First-principles data

YCoSb2 in P4/nmm by HSE06 => mean density of states in a window of roughly ±0.4 eV centred on EF 0.388 states/eV per atom, spin polarization near EF -39.82 %, largest local magnetic moment (spin contribution) 1.789 μB
LaYO3 in P-6m2, neutral Y vacancy, 30-atom cell by PBEsol => computed largest gap near EF 2.548 eV, computed highest occupied to lowest unoccupied eigenvalue gap 0.000 eV
Ti2SiSb3 in P-4m2, Cd substituting for Sb (9-fold site), 1 in 12 by r²SCAN => substitution energy 1.11 eV
ordered W₀.₂₅Mo₀.₇₅S₁.₅Te₀.₅ in P-6m2, neutral vacancy on the sulfur sublattice (site 1 of 3), calculated in a cell of 36 atoms by rVV10 => computed highest occupied to lowest unoccupied eigenvalue gap 0.000 eV
wurtz-stannite Cu₂MgS₄Si by HSE06 => a-axis lattice constant 7.558 Å, cell length b 6.457 Å, cell parameter along the c axis 6.189 Å, ρ 3.384 g cm⁻³, average nearest-neighbour interatomic distance 2.215 Å, avg. distance from S to its 4 NNs 2.312 Å [observed: a = 7.563, b = 6.448, c = 6.179 Å (single crystal, single-crystal X-ray diffraction, on the paper's own axes), density = 3.392 g/cm³ (orthorhombic, from X-ray cell)]
Al₇CaNi₅ in Imm2, neutral vacancy on the aluminum sublattice (next to 8 Al, 1 Ca and 5 Ni), 26-atom host supercell, chemical potentials taken from the elemental phases by r²SCAN => formation energy E_f 2.33 eV
F₆Fr₂InNa in Fm-3m by PBEsol => me* 0.45 m_e
AlIrRhZn in F-43m, (110)-oriented surface, 10.5 Å thick by OFR2 (remark: doubtful: it includes the strain energy of another functional's geometry) => surface energy σ 2.18 J m⁻²
Sc3Ga4Ge2 in P-62m by r²SCAN => a-axis lattice constant 6.896 Å, cell parameter along the c axis 3.898 Å, ρ 5.782 g cm⁻³, average nearest-neighbour interatomic distance 2.616 Å, minimum interatomic distance 2.570 Å
Hf₂MoRu in P4/mmm by SG4 => mean density of states in a window of roughly ±0.4 eV centred on EF 0.856 states/eV per atom
MoW5Si2 in P-4m2 by MS2 => mean density of states in a window of roughly ±0.4 eV centred on EF 0.429 states/eV per atom, enthalpy of mixing ΔH_mix from the Pm-3n end members Mo₃Si and W₃Si 2.102 meV/atom
BiFeSbSc₃Ti₃ in P-6 by PBEsol => V/N 19.7 Å^3/atom